C₄H₄N₆S₂ (C2/c, No. 15), at p = 8 GPa
functional: HSE06+D3(BJ)
remark: doubtful: the cell isn't fully relaxed
me*: 2.58 m0

ZnHfN2 (I41/amd)
functional: DFT (PBEsol)
hole eff. mass (directional harmonic avg.): 0.559 m0
median photon energy of the optical transitions: 5.069 eV

Cd₃Zn₂STe₄ (Cm, No. 8), at p = 1 GPa
functional: DFT (LDA)
me*: 0.06 m0

MgSb2O6 (C2/m)
functional: DFT (PBEsol)
formation energy per atom: -1.69 eV per atom
experiment: MgSb2O6 (bystromite (tetragonal), P42/mnm): formation enthalpy = -1743 kJ/mol (powder, 298.15 K, high-temperature oxide melt solution calorimetry)

hexagonal perovskite cesium trichlorovanadate(II)
functional: DFT (r2SCAN)
magnetic moment per atom: 0.60 μB/atom

CrGa (P4/nmm, No. 129)
functional: DFT (r2SCAN)
bulk modulus K: 171 GPa

ordered ZnP₀.₅Sb₁.₅ (Cmc2₁, No. 36)
functional: PET-OMAD-S (machine-learned potential)
remark: without LO-TO splitting
ω_max(Γ): 304 cm^-1

ScPdGa (P63/mmc)
functional: DFT (r2SCAN)
polycrystalline transverse sound velocity: 2.666 km/s
Debye characteristic temperature from elastic data: 344.5 K

Gd2CN2O2 (P-3m1), +1.6% biaxial strain in the (0001) plane, other dimensions held
functional: hybrid DFT (HSE06)
magnetic moment per atom: 2.00 μB/atom

Cs₂Ag₂HfSe₄ (C222, No. 21)
functional: DFT (PBEsol)
Debye characteristic temperature from elastic data: 163.0 K

Gd₂Ni₂In (P4/mbm, No. 127)
functional: DFT (PBEsol)
theoretical energy gap: 0.00 eV

BaSb₃ (P2₁/c, No. 14)
functional: hybrid DFT (HSE06)
d_min(Ba–first shell): 3.599 Å
maximum first-shell bond length around barium: 3.877 Å

Bi₆O₈Se (R3̄, No. 148), at the lattice parameters of Bi₆O₈S
functional: GW (G0W0 from HSE06)
theoretical Eg^dir: 3.195 eV
median photon energy of the optical transitions: 6.174 eV

C49 zirconium disilicide, at p = 5 GPa
functional: DFT (r2SCAN)
mean density of states in a window of roughly ±0.2 eV centred on EF: 0.208 states/eV per atom

C₆H₇FO₃ (P1, No. 1)
functional: rVV10
theoretical energy gap: 4.73 eV

Mg₉Te₂SeC₉ (P6̄2m, No. 189)
functional: DFT (r2SCAN)
theoretical energy gap: 0.32 eV